When ordered Zr₀.₇₅Hf₀.₂₅O₂ (R-3m, #166) is calculated with SevenNet-0 (machine-learned potential), the bulk modulus is 229 GPa.
We ran PET-OMAD-S (machine-learned potential) on C₇Ta₄Ti₂W (Cm, #8) and found that its bulk modulus is 289 GPa.
When ordered Mg₀.₅Zn₀.₅O (P-4m2, #115) ((001) in-plane biaxial strain of -1%) is calculated with GW (G₀W₀@PBE), the calculated direct band gap is 3.599 eV. When Mg0.5Zn0.5O (alloy, P63mc) is measured, the band gap is 4.5 eV (film).
When a nanosheet of HfSe₂Te₂V is calculated with PBE, the total magnetic moment per atom is 0.23 μB per atom.
When CuInO2 (R3m) (-1.5% uniaxial strain along [11-20]) is calculated with PBE, the volume is 14.2 Å³ per atom. When unstrained CuInO2 (R-3m) is measured, the volume is 13.60 Å³/atom (diffraction).
When FeNbSe₄ (P-6m2, #187) ((0001) in-plane biaxial strain of +2.4%) is calculated with rev-vdW-DF2, the volume is 21.0 Å³ per atom.
When hcp Ru (P6₃/mmc, #194) is calculated with LDA, the volume is 13.2 Å³ per atom. Experiment gives Ru (P63/mmc) a volume of 13.57 Å³/atom (diffraction).
When InN (P6₃/mmc, #194) is calculated with r2SCAN, the volume is 13.0 Å³ per atom. Measurements on InN (P63mc) find a volume of 15.39 Å³/atom (diffraction).
We ran PBE on rock salt FNa (Fm-3m, #225) (under biaxial strain of +2% in the (111) plane, other dimensions fixed) and found that its ⟨dNN⟩ is 2.380 Å, its minimum distance from Na to its nearest neighbors is 2.380 Å and its longest Na–X distance (X = first-shell neighbor) is 2.380 Å.
When Al2NP (P-4m2) is calculated with PET-OMAD-S (machine-learned potential), the lowest zone-center optical phonon frequency (negative if imaginary) is 211.8 cm^-1.
When AgO₃Sb (R-3c, #167) is calculated with SevenNet-l3i5 (machine-learned potential), the volume is 12.4 Å³ per atom. Measurements on AgO3Sb (Fd-3m) find a volume of 13.44 Å³/atom (298 K, diffraction).
We ran BLYP+D3 on AlInO₃ (R3c, #161) ((11-20) in-plane biaxial strain of +0.5%) and found that its CBM effective mass is 0.30 m_e.
When AsGa (P6₃/mmc, #194) is calculated with PBE+D3(BJ), the volume is 19.0 Å³ per atom. When AsGa (F-43m) is measured, the volume is 22.59 Å³/atom (diffraction).
We ran SevenNet-l3i5 (machine-learned potential) on Ba₃HfO₉Pb₂ (Amm2, #38) and found that its formation energy per atom is -2.26 eV/atom.
When BaIrO₄Sr (I4mm, #107) is calculated with PBEsol, the formation energy per atom is -2.03 eV/atom.
We ran rSCAN on Fe₃NRe (Pm-3m, #221) and found that its total magnetic moment per atom is 1.34 μB per atom.